orthorhombic CdZnSSe [Pmm2], uniaxial strain ∥ [001]: +1.6% by GW (G0W0 from PBEsol) → calculated smallest valence-to-conduction band gap at the same k-point 1.505 eV; vs expt.: Cd0.5Zn0.5S0.5Se0.5 (wurtzite, P63mc): band gap 2.43 eV (film, 300 K, optical transmission)
orthorhombic AsSI [Pnma], biaxial ε∥ = +2%, (001) plane by PBE0@PBE → calculated smallest valence-to-conduction band gap at the same k-point 2.933 eV
InGaAl2P4 [P-4m2] by GW (G0W0 from PBE) → calculated smallest valence-to-conduction band gap at the same k-point 2.305 eV
rhombohedral Rb3Au3Sb2 [R-3m], uniaxial strain ∥ [0001]: -0.75% by HSE06@PBE → calculated smallest valence-to-conduction band gap at the same k-point 1.647 eV
tetragonal Zr3Ti2O10 [I4/mmm], under 3 GPa by r2SCAN+rVV10 → calculated smallest valence-to-conduction band gap at the same k-point 1.872 eV
Zn2CdHgS4 [P-42m], on the lattice of Zn2CdHgSe4 by HSE06@PBE → calculated smallest valence-to-conduction band gap at the same k-point 1.418 eV
trigonal Zn8S7Se [P3m1] by HSE06@PBE → calculated smallest valence-to-conduction band gap at the same k-point 2.958 eV
Pb3Zr2HfO9 [Pm] by hybrid DFT (HSE06) → calculated smallest valence-to-conduction band gap at the same k-point 3.956 eV
Ga3Se2S [Cm] by HSE06@PBE → calculated smallest valence-to-conduction band gap at the same k-point 1.806 eV
monoclinic GeSnO4 [P21/c] by DFT (r2SCAN) → calculated smallest valence-to-conduction band gap at the same k-point 1.917 eV
ScAlO3 [R-3] by DFT (PBE) → calculated smallest valence-to-conduction band gap at the same k-point 4.721 eV
tetragonal Au2ZnGeS4 [I-42m] by PBE0 → calculated smallest valence-to-conduction band gap at the same k-point 1.275 eV
GaP by PBEsol+D3(BJ) → calculated smallest valence-to-conduction band gap at the same k-point 1.866 eV; vs expt.: smallest direct gap 2.88 eV (0 K, optical absorption)
orthorhombic SnGe2N4 [Imma] by DFT (LDA) → calculated smallest valence-to-conduction band gap at the same k-point 0.450 eV
HfSiO4 [F-43m] by DFT (PBEsol) → calculated smallest valence-to-conduction band gap at the same k-point 4.855 eV
Na5AgF6 [P2/m], +2.4% uniaxial strain along [100], other dimensions held by DFT (PBE) → calculated smallest valence-to-conduction band gap at the same k-point 2.568 eV